Q: What does r2SCAN give for Hf₂WAl₃ (R3̄m, No. 166)?
A: The elastic constant C11 is 283 GPa, the elastic constant C12 is 81.6 GPa, the elastic constant C13 is 91.4 GPa, the elastic constant C33 is 296 GPa, the elastic constant C44 is 119 GPa and the elastic constant C14 is 13.4 GPa.

Q: What does r2SCAN give for Ba₂₁Al₄₀ (P31m, No. 157)?
A: The avg. Im ε_inter for λ from 800 to 2500 nm is 40.

Q: What does r2SCAN give for the 99Ru Mössbauer effect in Ba₄LaRu₃O₁₂ (Cm, No. 8)?
A: The average Mössbauer isomer shift (IS) referenced to ruthenium metal is -0.11 mm/s.

Task: estimate the r2SCAN result for Hf₃Zn₂Al₃ (Cmcm, No. 63).
Answer: color coordinate L* 76, redness (a*) -1, color parameter b* 6 and chroma C* 6

Q: What does HSE06 give for hexagonal ZnIn₂S₄ (P6₃mc, No. 186)?
A: The computed direct gap Eg^dir is 1.08 eV and the computed SOC-corrected band gap is 1.07 eV.
Experimentally, it has an optical gap of 2.44 eV (hexagonal, powder, hydrothermal flower-like particles about 1 um across, approximate value, UV-vis diffuse reflectance) and a band gap of 2.4 eV (hexagonal, powder, UV-vis diffuse reflectance).

Q: What does r²SCAN+rVV10 give for La₄GaSbN (Cmcm, No. 63)?
A: The volume is 28.6 Å³ per atom.

Q: What does r2SCAN give for the 119Sn Mössbauer effect in Y₂CoSn₂ (C2/m, No. 12)?
A: The site-averaged isomer shift δIS (CaSnO₃ or SnO₂ reference) is 1.78 mm/s.

Q: What does r2SCAN give for BaCa₂Al₉ (R3̄m, No. 166)?
A: The K0 is 60 GPa.

Task: estimate the r²SCAN+rVV10 result for CaBiS₂F (P4/nmm, No. 129).
Answer: electron effective mass 0.20 m0

Q: What does r2SCAN give for HoHO (F4̄3m, No. 216)?
A: The energy separation between the two highest valence bands is 2.35 eV.

Q: What does r2SCAN give for MgAl2GeN4 (I-42m)?
A: The modulus of hydrostatic compression is 189 GPa.

Q: What does r²SCAN+rVV10 give for Rb2EuMgSb2 (P-4m2)?
A: The ΔEf is -0.82 eV atom⁻¹.

Q: What does r²SCAN+rVV10 shifted to the HSE06 gap give for Sr₂MgBiSb (Cmc2₁, No. 36)?
A: The computed absorption edge offset above Eg is 0.31 eV, the direct absorption edge (α = 10 μm⁻¹) is 2.25 eV, the absorption coefficient at 589 nm from direct transitions is 5.4 per μm and the limiting efficiency of a 0.5-micrometre-thick solar cell based on the direct absorption spectrum is 23.5 %.

Q: What does r²SCAN+U give for NiSO4 (Cmcm)?
A: The magnetization M is 0.00 Bohr magnetons per atom.

Q: What does r2SCAN give for Ru3Al2Si3 (P-1)?
A: The mean Bader charge on ruthenium atoms is -1.73 e, the mean Bader charge on aluminum atoms is 1.96 e and the mean Bader charge on silicon atoms is 0.42 e.

Q: What does r2SCAN give for CaZn₄Ge₂ (P2/m, No. 10)?
A: The ε″ (interband, 3 eV) is 24 and the ε″ (interband, 5 eV) is 5.8.

Q: What does r2SCAN give for Mg3Ag2Bi (P4/mmm)?
A: The hyperbolic spectral bandwidth Δ(ħω) is 0.00 eV and the avg. Im ε_inter for λ from 800 to 2500 nm is 62.

Q: What does r2SCAN give for MnAuZn₂ (Fm3̄m, No. 225)?
A: The dip position in the reflection spectrum is 440 nm and the reflectivity at the bottom of the spectral dip is 37 %.

Q: What does r2SCAN give for VCrPd₄ (P4/mmm, No. 123)?
A: The number of 3d electrons per vanadium atom in filled states is 3.8, the normalized first moment of the occupied V 3d projected density of states about EF is -1.89 eV, the number of 3d electrons per chromium atom in filled states is 4.9, the normalized first moment of the occupied Cr 3d projected density of states about EF is -2.04 eV, the number of 4d electrons per palladium atom in filled states is 9.3 and the normalized first moment of the occupied Pd 4d projected density of states about EF is -3.29 eV.

Q: What does HSE06 give for AgTa₄S₈ (P6₃/mmc, No. 194)?
A: The computed band-gap energy is 0.00 eV.

Q: What does r2SCAN give for CrMnIr₆ (P4/mmm, No. 123)?
A: The elastic constant C11 is 602 GPa, the elastic constant C12 is 106 GPa, the elastic constant C13 is 209 GPa, the elastic constant C33 is 508 GPa, the elastic constant C44 is 250 GPa and the elastic constant C66 is 148 GPa.

Q: What does HSE06 give for Tl₂HgNp₃O₁₂ (C2/m, No. 12)?
A: The computed direct gap Eg^dir is 2.73 eV.

Q: What does r²SCAN+rVV10 give for Rb2USb2S6 (C2/m)?
A: The size of the Sb NMR quadrupolar coupling CQ is 37.2 MHz and the maximum antimony nuclear quadrupole resonance (NQR) frequency is 10.8 MHz.

Task: estimate the r2SCAN result for IrB₂ (Pmmn, No. 59).
Answer: elastic constant C44 59.0 GPa, elastic constant C55 73.5 GPa and elastic constant C66 144 GPa

Task: estimate the r2SCAN result for TaV₃Ga₂C₂ (P3m1, No. 156).
Answer: shortest V–C bond length 2.01 Å, shortest Ta–C bond length 2.17 Å and shortest V–Ga bond length 2.69 Å

Q: What does r2SCAN give for HfPtGe (Pnma, No. 62)?
A: The plasma energy is 0.94 eV, the rms Fermi velocity ⟨v_F²⟩^(1/2) is 3.61 ×10⁵ m/s, the product of electrical resistivity ρ and carrier mean free path λ is 208 ×10⁻¹⁶ Ω m², the minimum plasma energy ħω_p is 0.82 eV, the maximum plasma frequency is 1.13 eV and the ρλ product along the best axis is 143 ×10⁻¹⁶ Ω m².

Q: What does HSE06 give for C₁₆H₁₄N₄OS (P1̄, No. 2)?
A: The computed direct gap Eg^dir is 3.92 eV and the computed SOC-corrected band gap is 3.85 eV.

Task: estimate the r²SCAN+U result for BaMnFeF₇ (C2/c, No. 15).
Answer: ΔEf -3.24 eV atom⁻¹

Q: What does r²SCAN+rVV10 give for CuReCl₆ (C2/m, No. 12)?
A: The absolute value of the spin moment μS at the Cu site (SOC included) is 0.44 μB, the absolute value of the spin moment μS at the Re site (SOC included) is 1.62 μB and the total spin moment (SOC included) is 1.94 μB per formula unit.

Task: estimate the r2SCAN result for Fe3Co3Ga2 (Pmmm).
Answer: partial DOS of Fe 3d states at EF per eV and Fe atom 0.33, partial DOS of Co 3d states at EF per eV and Co atom 0.36, partial DOS of Ga 4s states at EF per eV and Ga atom 0.046 and partial DOS of Ga 4p states at EF per eV and Ga atom 0.18

Q: What does r2SCAN give for K₂Bi₂Al₂O₇ (P3̄m1, No. 164)?
A: The mn* parallel to the (001) plane is 0.59 m0 and the electron effective mass along [001] is 1.1 m0.

Task: estimate the r2SCAN result for Mg8InAl2 (Imm2).
Answer: electronic DOS at the Fermi energy 0.36 per eV per atom